Simulation summary

| crystal | space group | case | expt. | method | remark | result |
|---|---|---|---|---|---|---|
| monoclinic hafnium dioxide | - | -1.5% biaxial strain in (100), no Poisson relaxation | unstrained HfO2 (monoclinic, P21/c): band gap = 5.7 eV | GW (G₀W₀@PBE) | - | computed energy band gap 5.5 eV |
| NbMo₃S₈ | P-6m2 | +1.5% equibiaxial strain in (0001) | - | PBE+D3(BJ) | - | lattice parameter along the a axis 3.233 Å; unit-cell edge length c 23.87 Å; mass density 4.898 g/cc; ⟨dNN⟩ 2.426 Å; minimum first-shell coordination distance d_min of Nb 2.451 Å; first-shell Nb bond distance (max.) 2.451 Å |
| tin(IV) oxide (SnO₂) | P3₂21 | - | SnO2 (P42/mnm): volume = 11.97 Å³/atom (diffraction) | DFT (PBE) | - | V/N 18 Å3/atom |
| SnGeSb₄S₈ | - | 2D sheet | - | DFT (PBE) | doubtful | EA 6.0 eV |
| MgMnSSe | R3m | - | - | r2SCAN meta-GGA | not the ground state | average electron effective mass 0.56 mₑ |
| Cu₄BiAs₃S₄ | Pm | +1.6% biaxial strain in (001), no Poisson relaxation | - | DFT (PBEsol) | doubtful: the average over energy may be far from the value at the Fermi level itself, and can even change the other way | D(E) averaged from about 0.4 eV below to about 0.4 eV above EF 0.131 states/eV per atom |
| W₂Mo₂S₃Se₅ | Cm | +2% equibiaxial strain in (100) | - | PBE+D3(BJ) | - | hole eff. mass (directional harmonic avg.) 0.731 mₑ; elastic strain energy 10.92 meV per atom; average in-plane stress (tensile positive) 4.622 GPa |
| Li₄NCl | R-3m | -3% equibiaxial strain in (0001) | - | DFT (PBEsol) | doubtful | hole eff. mass (directional harmonic avg.) 0.986 mₑ |